Computed values

- intermetallic WCu9Al2 (#164), P = 2.5 GPa: DFT-PBEsol average volume per atom 12.0 Å³/atom
- ordered Ga0.5Al0.5N (#160): HSE06@PBE calculated band gap 4.03 eV
- PbSc2HfO6 (lead scandium hafnium oxide) (#123): DFT-PBE effective mass of electrons 0.41 m0
- InAl2BP4 (P3m1), +0.75% uniaxial strain along [0001]: DFT-PBEsol ΔE vs. the undeformed cell 0.637 meV atom⁻¹, uniaxial stress (+ tensile, − compressive) 1.440 GPa
- HfZrSi2O8 (P2): PBE0 calculated Eg (direct) 6.569 eV
- 3R-silver indium oxide, biaxially strained by -3.6% in the (10-10) plane: PET-OMAD-S (machine-learned potential) lowest zone-center optical phonon frequency (negative if imaginary) 77.21 cm-1
- KVAs (P4/nmm): DFT (r2SCAN) (remark: doubtful: it includes the strain energy of another functional's geometry) formation energy per atom -0.46 eV per atom
- NbSe2 (niobium diselenide) (#194), P = 3 GPa: PBE+D3(BJ) density of states within about 0.2 eV of the Fermi energy 0.801 states/eV per atom, orientationally averaged unscreened plasma frequency 3.205 eV, unscreened plasma energy in the basal plane 3.692 eV, Drude ħω_p (c-axis component) 1.886 eV, direction-averaged resistivity scaling figure of merit (ρ0λ) 15.11 10⁻¹⁶ Ω m², ρλ perpendicular to the c-axis 11.54 10⁻¹⁶ Ω m²; vs measured: NbSe2 (P63/mmc): plasma energy 2.71 eV (in the basal plane, from the integrated optical conductivity, on a single crystal), plasma energy 1.21 eV (along c, from the integrated optical conductivity, on a single crystal); NbSe2 (P63/mmc) at ambient pressure: plasma energy 1.21 eV (along c, conductivity sum rule to 8)
- ordered AlAs0.5Sb0.5 (#160), -4.5% [0001] uniaxial strain, lateral dimensions fixed: DFT-PBEsol (remark: without LO-TO splitting) highest-frequency Γ mode without LO–TO splitting 379 cm-1
- Rb2LiInCl6 (rubidium lithium indium chloride) (#123): DFT-PBEsol single-crystal elastic constant C33 25.04 GPa, single-crystal elastic constant C44 6.83 GPa, directional harmonic mean hole mass ⟨1/mh*⟩⁻¹ 1.681 m0
- Co2PdPtNi2 (P3m1), +1.6% uniaxial strain along [0001]: EAM (force field) ΔE vs. the undeformed cell 2.016 meV atom⁻¹, uniaxial stress (+ tensile, − compressive) 3.261 GPa
- V3As2O8 (P-1): PBE+U magnetic moment 0.00 Bohr magnetons per atom
- Bi2TiAlO6 (P4/mmm), at 3 GPa: DFT (r2SCAN) volume change -1.451 %
- SnSb2Se2Te2 (#166), biaxially strained by -1.6% in the (0001) plane: DFT (r2SCAN) average volume per atom 28.3 Å³/atom
- spinel MgGa2O4 (Fd-3m), -2% biaxial strain in the (001) plane: DFT-PBEsol calculated band gap 3.29 eV
- intermetallic AuIn (#123), +3% [001] uniaxial strain: DFT-PBE (remark: without LO-TO splitting) highest-frequency Γ mode without LO–TO splitting 79 cm-1
- LiBSe2 (P3m1), -1.5% biaxial strain in the (0001) plane: TASK calculated band gap 0.89 eV
- intermetallic Co4InBi (#187): MACE-MPA-0 (machine-learned potential) polycrystalline shear modulus in the Voigt-Reuss-Hill approximation 31.70 GPa, aggregate Young's modulus Y (VRH) 87.35 GPa, single-crystal elastic constant C11 185.3 GPa, single-crystal elastic constant C12 128.0 GPa, single-crystal elastic constant C13 50.36 GPa, single-crystal elastic constant C33 244.5 GPa
- Sc2InGaSe6 (R3), +2% biaxial strain in the (0001) plane: SevenNet-0 (machine-learned potential) average volume per atom 25.0 Å³/atom
- Li2TaNbO6 (lithium tantalum niobium oxide) (#5), -1% [001] uniaxial strain: DFT-PBEsol (remark: doubtful) directional harmonic mean hole mass ⟨1/mh*⟩⁻¹ 1.401 m0
- Sr2VNbO6 (strontium vanadium niobium oxide) (#123), biaxially strained by -2.25% in the (001) plane: PBE+U density of states within about 0.2 eV of the Fermi energy 0.263 states/eV per atom, spin polarisation of the electronic states near the Fermi level 97.07 %, maximum spin magnetic moment on a single atom 1.726 μB
- Mo4MnFeB4 (molybdenum manganese iron boride) (#83): SevenNet-0 (machine-learned potential) (remark: without LO-TO splitting) highest-frequency Γ mode without LO–TO splitting 708 cm-1
- ZnTeMoO6, freestanding sheet, in the unit cell of CdTeMoO6: DFT (r2SCAN) effective mass of electrons 1.23 m0
- intermetallic YCu4In (#216): DFT (LDA) average volume per atom 14.6 Å³/atom